First-principles data

Calculations on Al4Ba in I4/mmm, no. 139 with GGA-PBEsol yield a density of 3.533 g/cm³, an average nearest-neighbor distance of 2.841 angstrom, a unit-cell edge length a of 4.528 angstrom, a lattice parameter c of 11.25 angstrom and a ⟨d⟩ from the Ba site to its 16 NNs of 3.539 angstrom. Measurements on it find a density of 3.54 g/cm³ (X-ray density) and a = 4.566, c = 11.278 Å (body-centred tetragonal Al4Ba type).

Calculations on GeRu in F-43m, no. 216 with r²SCAN yield an E − E(P213) of 743.2 meV per atom.